* ScSe3 (Cmcm), -1.2% uniaxial strain along [010]: r2SCAN+D3(BJ) electronic density of states near the Fermi level (within about 0.2 eV) 0.165 states/eV per atom, strain energy Es 0.944 meV per atom, uniaxial stress σ (positive in tension) -0.987 GPa
* Hf₂V₂C₃ (C2/m, No. 12): r2SCAN electronic density of states near the Fermi level (within about 0.2 eV) 0.387 states/eV per atom
* Cd₂Pb₃S₃Se₂ (R3̄m, No. 166): PBEsol ΔEf -0.52 eV per atom
* Ga₂SeS (Cm, No. 8), ε_[100] = -1%, uniaxial: rev-vdW-DF2 (remark: doubtful: it relaxed to a cell whose proportions differ from the given one's by over 8%) strain energy Es 0.379 meV per atom, uniaxial stress σ (positive in tension) -0.637 GPa
* Zn₂MnO₃ (P3̄m1, No. 164): PBEsol electronic density of states near the Fermi level (within about 0.2 eV) 0.196 states/eV per atom, electron spin polarization in an energy window around EF 97.07 %, largest on-site spin moment 4.084 Bohr magnetons
* Ti₃AlN₂ MAX phase: r2SCAN average volume per atom 11.9 Å³/atom
* cotunnite (PbCl2) (Pnma), +2.25% shear strain between [010] and [100]: GLLB-SC directionally averaged hole effective mass (harmonic mean) 1.932 mₑ
* SrTiO3 (I4/m), +1% biaxial strain in the (001) plane: PET-OMAD-S (machine-learned potential) average volume per atom 14.2 Å³/atom [expt.: unstrained SrTiO3 (Pm-3m): volume = 11.91 Å³/atom (diffraction)]
* Ca₆SSe₃Te₂ (C2/m, No. 12): PBE0 calculated band gap 3.22 eV
* Sn₂SeTe (Pmn2₁, No. 31), ε_[100] = +0.8%, uniaxial: r2SCAN+rVV10 directionally averaged hole effective mass (harmonic mean) 0.191 mₑ, strain energy Es 0.258 meV per atom, uniaxial stress σ (positive in tension) 0.340 GPa
* AsS (P6₃mc, No. 186): rev-vdW-DF2 ΔEf 0.30 eV per atom [expt.: AsS (realgar (β)): formation enthalpy = -33.6 kJ/mol (298 K)]
* Zr₂Ta₂NbRu (C2/m, No. 12): v2-sregTM power reflection coefficient at 589 nm 65.67 %, refractive index at a wavelength of 589 nm 3.713, imaginary refractive index (589 nm) 4.588, refractive index at a wavelength of 193 nm 1.187, imaginary refractive index (193 nm) 2.625
* In2SnGeGa2Se6 (Amm2), +2.25% biaxial strain in the (001) plane, other dimensions held: PBEsol electronic density of states near the Fermi level (within about 0.4 eV) 0.404 states/eV per atom, avg. in-plane stress (+ = tension) 2.816 GPa
* YNi₄B (P6/mmm, No. 191), 10 GPa: r2SCAN volume change -5.051 %
* Ta₂MoGe₂Si₄ (C2, No. 5), 6 GPa: LDA calculated band gap 0.00 eV
* Ti₂SSe₃ (Pm, No. 6): rev-vdW-DF2 ΔEf -1.23 eV per atom